In experiments on VPt2 (Immm), the formation enthalpy is -111.6 kJ/mol (direct synthesis calorimetry at 1473 K). At the PBE level, MoPt2-type VPt2 shows a heat of formation of -0.56 eV/atom.
At the LDA level, MnCoGe2 in C2/m (remark: doubtful: it includes the strain energy of another functional's geometry) shows a heat of formation of -0.20 eV/atom.
According to PBE, HfTiSi4 in F222 has a heat of formation of -0.51 eV/atom.
At the LDA level, a two-dimensional structure of ZrPtP2F2 in Pm (number of layers: 1) (remark: doubtful: it includes the strain energy of another functional's geometry) shows a heat of formation of -1.66 eV/atom.
According to PET-MAD-S 1.6+D3(BJ) (machine-learned potential), NbBr4 in C2/m has a heat of formation of -1.27 eV/atom.
At the SevenNet-l3i5 (machine-learned potential) level, InGa2Al2SbAs4 in Cm shows a heat of formation of -0.32 eV/atom.
According to revPBE, AlGa3P4 in P-43m (remark: doubtful: it includes the strain energy of another functional's geometry) has a heat of formation of -0.48 eV/atom.
According to PBE, GaAlN2 in Pmc21 has a heat of formation of -0.93 eV/atom.
According to r2SCAN, Sr2ZrSnO6 in I4/m has a heat of formation of -3.09 eV/atom.
According to WC, Ag2CuSn in Pmn21 (remark: doubtful: it includes the strain energy of another functional's geometry) has a heat of formation of 0.01 eV/atom.
At the RPBE level, LiIr in P-6m2 (remark: doubtful: it includes the strain energy of another functional's geometry) shows a heat of formation of -0.23 eV/atom.
According to PBE+D3(BJ), a two-dimensional structure of W2MoS3Se3 in Cm (number of layers: 1) has a heat of formation of -0.67 eV/atom.